DFT results

rhombohedral GeHfMg$_2$O$_6$ in R3, R3 ordering, 54% unlike pairs; HSE; density 6.323 g/cm³; mean distance to the nearest neighbour 1.937 Å; lattice constant a 5.121 Å; lattice constant c 27.45 Å
rhombohedral Co$_3$Ni in R$\bar{3}$m; GGA-PBEsol; calculated band gap 0.00 eV
orthorhombic Nb$_6$TaZr in Amm2, +1.2% shear, axes [001] and [010]; HSE; calculated band gap 0.00 eV
orthorhombic titanium carbide in Cmmm; GGA-PBEsol; energy of formation -0.15 eV/atom; vs measured: TiC (NaCl type, Fm-3m): formation enthalpy -185 kJ/mol (298 K)
orthorhombic CoNi$_3$Sc$_4$ in Pmm2; GGA-PBEsol; lattice constant a 3.326 Å; lattice constant b 4.072 Å; lattice constant c 9.341 Å; density 5.445 g/cm³; mean distance to the nearest neighbour 2.543 Å
orthorhombic AlGa$_2$Gd$_3$Pd$_3$ in Amm2; PET-OMat-S (machine-learned potential); bulk modulus 86 GPa
triclinic CaO$_{10}$SrTi$_4$ in P1, -2% equibiaxial strain in (100); GGA-PBEsol; mean electron mass 1.13 m_e
TiTe3 in P4/mmm; SCAN+rVV10; density of states within about 0.2 eV of the Fermi level 0.459 states/eV per atom; spin polarisation near the Fermi level 43.70 %; largest spin moment on one atom 1.647 μB
C2H6Cd in P21/c; r2SCAN+rVV10; volume 9.9 Å³/atom; vs measured: volume 11.16 Å³/atom (150 K, diffraction)
monoclinic Ag$_2$S$_2$Sr in C2/c; GGA-PBEsol (remark: doubtful: it relaxed to a cell whose proportions differ from the given one's by over 8%); hole mass (harmonic mean over directions) 0.647 m_e
tetragonal Ag$_8$V in I4/mmm; GGA-PBEsol; refractive index at 589 nm 1.545
trigonal Pt$_3$S$_5$Se$_5$Sn$_2$ in P3m1; v2-sregTM; calculated band gap 0.35 eV